Computed values

A niobium-for-silicon substitution in hexagonal tungsten disilicide (1 in 18) was studied in DFT-r2SCAN, where its lattice constant a equals 4.624 Å, its lattice constant c equals 6.646 Å, its mean distance from the doped site to its 10 nearest neighbours equals 2.685 Å and its change in volume per atom equals 2.564 %. An arsenic-for-antimony substitution in EuMg₂Sb₂ (P3̄m1) (16.7% As) was studied in DFT-PBEsol, where its lattice constant a equals 4.620 Å, its lattice constant c equals 7.442 Å, its mean distance from the doped site to its 7 nearest neighbours equals 2.912 Å and its change in volume per atom equals -2.912 %. Ba2CaFeSe6 (C2/m) was studied in DFT-PBEsol, where its lattice constant a equals 9.481 Å, its lattice constant b equals 12.10 Å, its lattice constant c equals 6.702 Å, its density equals 5.157 g/cm³, its mean distance to the nearest neighbour equals 2.737 Å and its mean distance from Fe to its 6 nearest neighbours equals 2.614 Å. In the lab, HgCN2 (P21/c) shows a = 5.552 Å (diffraction by Liu et al., on the paper's own axes). Within rVV10, HgCN2 (P21/c) is found to have a lattice constant a of 5.533 Å, a lattice constant b of 7.096 Å and a lattice constant c of 6.875 Å. Within DFT-r2SCAN, a cobalt-for-lead substitution in pyrite-type lead(IV) oxide (1 in 8) is found to have a lattice constant a of 5.277 Å, a mean distance from the doped site to its 6 nearest neighbours of 1.934 Å and a change in volume per atom of -4.952 %. Within DFT-r2SCAN, N substituting for S (site 4 of 5) in Sn2Mo2S7Te (Cm) (1 in 28) is found to have a lattice constant a of 12.92 Å, a lattice constant b of 6.971 Å, a lattice constant c of 7.515 Å, a mean distance from the doped site to its 2 nearest neighbours of 1.919 Å and a change in volume per atom of -0.852 %. Al substituting for Si in Ag2SiSeTe2 (Cm) (1 in 6) was studied in DFT-r2SCAN, where its lattice constant a equals 7.532 Å, its lattice constant b equals 13.05 Å, its lattice constant c equals 6.948 Å, its mean distance from the doped site to its 4 nearest neighbours equals 2.521 Å and its change in volume per atom equals 0.142 %. A carbon-for-nitrogen substitution (site 2 of 5) in aluminum nitride (AlN) (R3m) (1 in 35) was studied in DFT-HSE06, where its lattice constant a equals 3.102 Å, its lattice constant c equals 37.60 Å, its mean distance from the doped site to its 4 nearest neighbours equals 1.967 Å and its change in volume per atom equals 0.542 %. As measured, CaCl2 (Pnnm) has a = 6.24, c = 4.2 Å (on the paper's own axes). orthorhombic calcium chloride (Pnnm) was studied in DFT-PBEsol (remark: doubtful), where its lattice constant a equals 6.279 Å. Within DFT-r2SCAN, Sc₄AsTe₄ (C2/m) is found to have a lattice constant a of 13.59 Å, a lattice constant b of 4.058 Å, a lattice constant c of 10.04 Å, a density of 5.314 g/cm³, a mean distance to the nearest neighbour of 2.820 Å and a β of the conventional cell of 120.2 °. Hg₆SSe₅ (P1) was studied in DFT-r2SCAN, where its lattice constant a equals 4.335 Å, its lattice constant b equals 7.529 Å and its lattice constant c equals 11.49 Å. As measured, Li2PtF6 (P42/mnm) has a = 4.65, c = 9.14 Å (trirutile). As measured, Li2PtF6 (Na2SnF6 type, P21/c) has a density of 5.41 g/cm³ (X-ray). lithium hexafluoroplatinate(IV) (Li₂PtF₆) (P4₂/mnm) was studied in DFT-PBEsol, where its lattice constant a equals 4.647 Å, its lattice constant c equals 9.175 Å, its density equals 5.414 g/cm³, its mean distance to the nearest neighbour equals 1.960 Å and its shortest distance between two atoms equals 1.944 Å. Within DFT-r2SCAN, TaRu₆Al₅ (C2/m) is found to have a lattice constant a of 4.268 Å, a lattice constant b of 12.75 Å and a lattice constant c of 6.039 Å. A chromium-for-magnesium substitution in magnesium tetraboride (MgB₄) (Pnma) (1 in 8) was studied in DFT-r2SCAN, where its lattice constant a equals 5.458 Å, its lattice constant b equals 4.377 Å, its lattice constant c equals 7.417 Å, its mean distance from the doped site to its 5 nearest neighbours equals 2.420 Å and its change in volume per atom equals -0.246 %. TiNbW₂Al₁₂ (Pmmm) was studied in DFT-r2SCAN, where its lattice constant a equals 3.803 Å, its lattice constant b equals 7.623 Å and its lattice constant c equals 8.396 Å. CaCu₆As₂ (P4/mmm) was studied in DFT-r2SCAN, where its lattice constant a equals 3.928 Å and its lattice constant c equals 8.829 Å. Sb substituting for Mn in Heusler Co2MnGa (Fm-3m) (1 in 8) was studied in DFT-r2SCAN, where its lattice constant a equals 5.729 Å, its mean distance from the doped site to its 8 nearest neighbours equals 2.495 Å and its change in volume per atom equals 2.723 %. A tin-for-indium substitution (next to 2 As and 2 P) in In₅P₂As₂Sb (Cm) (1 in 15) was studied in DFT-r2SCAN, where its lattice constant a equals 14.37 Å, its lattice constant b equals 4.353 Å, its lattice constant c equals 10.61 Å, its mean distance from the doped site to its 4 nearest neighbours equals 2.667 Å and its change in volume per atom equals 1.097 %. Within DFT-r2SCAN, CaYZn4 (Immm) is found to have a lattice constant a of 4.426 Å, a lattice constant b of 7.276 Å and a lattice constant c of 7.659 Å. Within DFT-r2SCAN, a silicon-for-tin substitution in stannite copper cadmium tin selenide (I4̄2m) (20% Si) is found to have a lattice constant a of 5.825 Å, a lattice constant c of 11.37 Å, a mean distance from the doped site to its 4 nearest neighbours of 2.323 Å and a change in volume per atom of -1.816 %. Ta₄WMo₃ (Pmmm) was studied in DFT-r2SCAN, where its lattice constant a equals 3.218 Å, its lattice constant b equals 4.551 Å and its lattice constant c equals 9.103 Å. Within DFT-PBEsol, a mercury-for-aluminum substitution in beta-cobalt aluminide (1 in 16) is found to have a lattice constant a of 2.844 Å, a mean distance from the doped site to its 8 nearest neighbours of 2.539 Å and a change in volume per atom of 2.318 %. A platinum-for-nickel substitution in MnNiP (P6̄2m) (11.1% Pt) was studied in DFT-PBEsol, where its lattice constant a equals 5.841 Å, its lattice constant c equals 3.430 Å, its mean distance from the doped site to its 4 nearest neighbours equals 2.344 Å and its change in volume per atom equals 2.675 %. Within DFT-r2SCAN, Sc₂Mn₃Zn₄ (Fmmm) is found to have a lattice constant a of 4.762 Å, a lattice constant b of 8.352 Å, a lattice constant c of 12.93 Å, a density of 6.667 g/cm³, a mean distance to the nearest neighbour of 2.548 Å and a mean distance from Zn to its 13 nearest neighbours of 2.812 Å.